According to r2SCAN+rVV10, α-Mg3Sb2 has a shear modulus G of 20.7 GPa, a Young's modulus of elasticity of 54.2 GPa, a Poisson ratio of 0.31, a calculated density of 4.05 g cm⁻³, an inverse volume compressibility of 47.2 GPa and an elastic anisotropy (universal index) of 1.0. When it is measured, the shear modulus is 15.7 GPa (resonant ultrasound spectroscopy), the Young's modulus is 41 GPa (approximate value), the density is 4.088 g/cm³ (α) and the bulk modulus is 36.4 GPa (resonant ultrasound spectroscopy). At the r2SCAN+rVV10 level, Li(NH3)B3H8 [Cc] shows a mean Bader basin volume V_Bader of Li of 3.3 Å3, a mean Bader basin volume V_Bader of B of 4.8 Å3, a mean Bader basin volume V_Bader of N of 18.6 Å3 and a mean Bader basin volume V_Bader of H of 8.8 Å3.